Simulation summary

Task: estimate the DFT (PBEsol) result for NbW2 in P-3m1.
Answer: density of states within about 0.2 eV of the Fermi level 0.442 states/eV per atom, mean Fermi velocity 8.054 10⁵ m/s, Drude plasma energy (mean over directions) 7.807 eV, Drude plasma energy (in the basal plane) 7.835 eV, Drude plasma energy (along c) 7.752 eV and resistivity times mean free path, ρλ (mean over directions) 7.838 10⁻¹⁶ Ω m²

When Ti (P63/mmc) is measured, the plasma energy is 2.52 eV (Drude fit by eye to infrared optical constants).
Task: estimate the PW91 result for α-Ti.
Answer: density of states within about 0.2 eV of the Fermi level 1.114 states/eV per atom, mean Fermi velocity 2.667 10⁵ m/s, Drude plasma energy (mean over directions) 3.824 eV, Drude plasma energy (in the basal plane) 3.788 eV, Drude plasma energy (along c) 3.896 eV and resistivity times mean free path, ρλ (mean over directions) 11.70 10⁻¹⁶ Ω m²

Q: What does DFT-LDA give for L10 PdHg?
A: The density of states within about 0.2 eV of the Fermi level is 0.270 states/eV per atom and the mean Fermi velocity is 10.03 10⁵ m/s.

Task: estimate the DFT (PBE) result for B2 W₀.₅Mo₀.₅.
Answer: density of states within about 0.2 eV of the Fermi level 0.535 states/eV per atom